Within WC, trigonal AlAs2In [#156] is found to have a calculated band gap of 0.45 eV.

A two-dimensional (2D) nanosheet of S5SeSn4Te2 (-0.5% biaxial strain in its plane) was studied in PBE, where its calculated band gap equals 0.00 eV.

Within B3LYP, rock-salt BrK [#225] (at 2 GPa) is found to have a calculated band gap of 6.20 eV. In the lab, BrK (rock salt, Fm-3m) at ambient pressure shows a band gap of 7.4 eV (mostly low-temperature values).

Within HSE06@PBE, monoclinic S3Se7Sn5 [#8] is found to have a calculated band gap of 1.23 eV.

tetragonal Ba2MnO6Ti [#123] was studied in PBEsol (remark: not the ground state), where its calculated band gap equals 0.00 eV.

hexagonal GeO4Si [#173] (at 12 GPa) was studied in GW (G0W0@PBE), where its calculated band gap equals 7.58 eV.

rock-salt GaN [#225] was studied in PBE, where its calculated band gap equals 0.62 eV. In experiments on GaN (2H, P63mc), the band gap is 3.39 eV (300 K).

MgZnO2 [Pmc21] (+1.5% shear strain between [001] and [100]) was studied in vdW-DF, where its calculated band gap equals 2.20 eV. In experiments on Mg0.5Zn0.5O (alloy), the band gap is 4.5 eV (film).

Within HSE06, trigonal AlGaN2 [#156] (+1% biaxial strain in the (0001) plane, other dimensions held) is found to have a calculated band gap of 3.99 eV.

AlB2N3 [R32] (at 2 GPa) was studied in HSE06, where its calculated band gap equals 3.28 eV.

post-perovskite GeMgO3 [#63] was studied in PBEsol, where its calculated band gap equals 2.77 eV. In the lab, GeMgO3 (Pbca) shows an optical gap of 5.68 eV (polycrystal, 295 K, diffuse reflectance).

Within RPBE, CdZnO2 [R3m] (+1.5% biaxial strain in the (10-10) plane) (remark: doubtful: so small a gap may close between the k-points) is found to have a calculated band gap of 0.04 eV.

monoclinic In4S3Se3 [#10] (+3% biaxial strain in the (001) plane, other dimensions held) was studied in HSE06+D3(BJ)-ATM, where its calculated band gap equals 0.92 eV.

Within PBE0, tetragonal O6Sr2TiZr [#123] (at 5 GPa) is found to have a calculated band gap of 4.62 eV.

Within HSE06@PBE, Mg2CdZn3S6 [P3m1] is found to have a calculated band gap of 2.87 eV.

monoclinic Al3As2InP2 [#6] (+2.4% biaxial strain in the (001) plane, other dimensions held) was studied in MS2, where its calculated band gap equals 1.51 eV.